r2SCAN+rVV10 run on LaSb (110) surface (space group P4/mmm), film 17.5 angstroms in thickness (remark: doubtful) finished: vacuum work function = 3.48 eV
DFT (PBEsol) run on Ta2NbIr (space group P42/mmc), substitutional silver on the iridium site, 1 in every 8 substituted finished: energy of substitution = 2.69 eV
DFT (r2SCAN) run on Li2O (110) surface (space group Fm-3m), film 8.1 angstroms in thickness finished: E_vac − E_CBM = 1.18 eV
PET-OMat-S (machine-learned potential) run on LaSc5Rh4 (space group P4/mmm) finished: incompressibility = 80 GPa
r2SCAN+D3(BJ) run on Ag2Hg6BiSbO12 (space group R-3) (remark: doubtful: it includes the strain energy of another functional's geometry) finished: energy relative to the composition-weighted average of AgHg3SbO6 and AgHg3BiO6 in their R-3c forms = 1.356 meV/atom
PBEsol+DMFT run on TaWCr4 (space group F-43m) finished: maximum dynamically screened moment of a d shell in the paramagnetic state = 0.279 μ_B, largest instantaneous d-shell magnetic moment = 1.962 μ_B
SevenNet-0 (machine-learned potential) run on ordered GaTe0.5S0.5, neutral sulfur monovacancy in a sheet, vs. pure elements, 32 atoms/cell finished: ΔE_f = 1.98 eV
DFT (r2SCAN) run on ordered MoSi0.5Ge1.5 (010) surface (space group Cm), film 8.2 angstroms in thickness finished: specific surface energy = 2.23 J/m2
DFT (PBEsol) run on AgAuCuSn (space group P3m1) finished: length of lattice vector a = 4.178 angstrom, cell length c = 5.071 angstrom, mass density = 10.55 g/cc, avg. NN distance r_NN = 2.574 angstrom, min. internuclear distance = 2.514 angstrom
DFT (r2SCAN) run on Heusler NbCo2Al, substitutional bismuth on the cobalt site, 1 in every 16 substituted finished: energy of substitution = 4.85 eV
DFT (r2SCAN) run on HfGe4SiN8 (space group R3m) finished: length of lattice vector a = 5.888 angstrom, cell length c = 14.39 angstrom
r2SCAN+SOC run on Ti2InN (11-20) surface (space group R-3m), film 4.6 angstroms in thickness finished: calculated energy gap = 0.00 eV [experiment: bulk Ti2InN (Cr2AlC type, P63/mmc): band gap = 0 eV (a metal, no gap)]
rVV10 run on BSe (space group Fmm2), sheet, 1-layer-thick film finished: E_vac − E_CBM = 3.12 eV
MACE-MPA-0 (machine-learned potential) run on NbWMo2 (space group F-43m) finished: enthalpy of formation = -0.06 eV per atom
hybrid DFT (HSE06) run on Y2RuCoSi2 (space group P-4m2), neutral silicon-on-cobalt antisite defect, vs. pure elements, 24 atoms/cell (remark: doubtful: it includes the strain energy of another functional's geometry) finished: ΔE_f = 1.23 eV
HISS+SOC run on LiNbO2 (11-20) surface (space group R3m), film 10.1 angstroms in thickness finished: calculated energy gap = 1.17 eV
DFT (LDA) run on hexagonal close-packed Ti finished: electronic DOS in a window of about ±0.4 eV centered on the Fermi energy = 1.399 states/eV per atom
HSE12s run on V4Ru4Ir5 (100) surface (space group I4/m), film 9.7 angstroms in thickness finished: calculated energy gap = 0.00 eV
DFT (PBEsol) run on Pd7ZnSb2As2 (space group C2/m) finished: length of lattice vector a = 5.437 angstrom, b lattice parameter = 5.435 angstrom, cell length c = 15.17 angstrom
MACE-MPA-0 (machine-learned potential) run on Zr5Se5O3 (space group Cm) finished: enthalpy of formation = -1.95 eV per atom
hybrid DFT (HSE06) run on Ca3Cu4 (space group R-3), Fe substituting for Cu (site 1 of 3), 1 in 16 (remark: doubtful: it includes the strain energy of another functional's geometry) finished: energy of substitution = 1.39 eV
rev-vdW-DF2 run on La2PdAl2 (space group C2/m) finished: electronic DOS in a window of about ±0.2 eV centered on the Fermi energy = 0.801 states/eV per atom
DFT (PBEsol) run on WMoPt4 (space group P4/mmm), (110) surface, 3.9 Å film finished: specific surface energy = 2.72 J/m2
hybrid DFT (HSE06) run on Zr2FeIn (110) surface (space group P4/mmm), film 4.4 angstroms in thickness (remark: doubtful) finished: magnetization M = 0.11 Bohr magnetons per atom
DFT (r2SCAN) run on CaSnS2 (space group P4/nmm), (101) surface, 7.6 Å film finished: E_vac − E_CBM = 3.82 eV
hybrid DFT (HSE06) run on SnZrS3 (space group Pnma), Ta substituting for Zr, 1 in 8 finished: calculated widest band gap in the vicinity of the Fermi level = 1.300 eV, calculated energy separation between the highest filled and lowest empty states = 0.000 eV [experiment: undoped SnZrS3 (Pnma): band gap = 1.21 eV (powder, optical measurement)]
HSE12 run on α-GeTe (space group R3m), Pb substituting for Ge, 1 in 27 finished: calculated widest band gap in the vicinity of the Fermi level = 1.041 eV, calculated energy separation between the highest filled and lowest empty states = 1.041 eV [experiment: undoped GeTe (R3m): optical gap = 0.8 eV (crystalline, approximate absorption edge, probably Burstein-shifted above the true gap)]
DFT (r2SCAN) run on La8AuZn2 (space group C2/m), (110) surface, 10.0 Å film finished: avg. NN distance r_NN = 3.049 angstrom, geometric slab thickness excluding atomic radii = 9.524 angstrom, min. internuclear distance = 2.973 angstrom
MEAM (force field) run on Pt2Cu5 (space group C2/c) finished: Hill shear modulus = 46.53 GPa, VRH Young's modulus = 127.5 GPa, Hill-averaged Poisson ratio = 0.370, polycrystalline longitudinal sound velocity = 4.152 km s⁻¹, transverse elastic wave velocity in the polycrystal = 1.887 km s⁻¹, θ_D from elastic constants = 270.4 K
mBJ run on Sc4InAlN6 (space group P2/m), neutral N vacancy (site 2 of 4), 24-atom cell finished: calculated widest band gap in the vicinity of the Fermi level = 1.001 eV, calculated energy separation between the highest filled and lowest empty states = 0.000 eV
DFT (r2SCAN) run on Mg2CoZn3 (space group R-3m) finished: electronic DOS in a window of about ±0.4 eV centered on the Fermi energy = 0.439 states/eV per atom
DFT (r2SCAN) run on Ta5NbW6 (001) surface (space group Immm), film 13.6 angstroms in thickness finished: avg. NN distance r_NN = 2.758 angstrom, geometric slab thickness excluding atomic radii = 11.33 angstrom, min. internuclear distance = 2.739 angstrom